DFT results

Ca₂GeS₄ [P2₁/m]; PET-MAD-S 1.6 (machine-learned potential); volume: 23.1 Å³ per atom
Ga₅IrU [P4/mmm], +0.5% uniaxial strain along [100]; HSE06; volume: 17.8 Å³ per atom [measured: unstrained Ga5IrU (P4/mmm): volume 17.96 Å³/atom (diffraction)]
Cr₄Mo₂Nb [R3̄m]; MACE-MPA-0 (machine-learned potential); volume: 14.0 Å³ per atom
Ga4TiO8 [C2/m]; SG4; volume: 11.2 Å³ per atom
Ge₄Ir₂Pt [R3̄m]; HISS; volume: 16.5 Å³ per atom
CH4N2O [P21212], at 0.5 GPa; r²SCAN+rVV10; volume: 7.7 Å³ per atom
Ca2ZrO4 [I4/mmm]; MS1; volume: 14.6 Å³ per atom
AuKPRb [P2₁/m]; SevenNet-l3i5 (machine-learned potential); volume: 31.0 Å³ per atom
Al₅AsP₂Sb₂ [Imm2], at 6 GPa; HSE06; volume: 22.5 Å³ per atom
zinc-blende GeSi, -3.6% uniaxial strain along [001]; GFN1-xTB (tight binding); volume: 22.9 Å³ per atom
Ca₂O₁₀P₂U [C2/m]; PBEsol; volume: 12.8 Å³ per atom
Cu₃HfRhTi [P4mm]; r²SCAN; volume: 14.4 Å³ per atom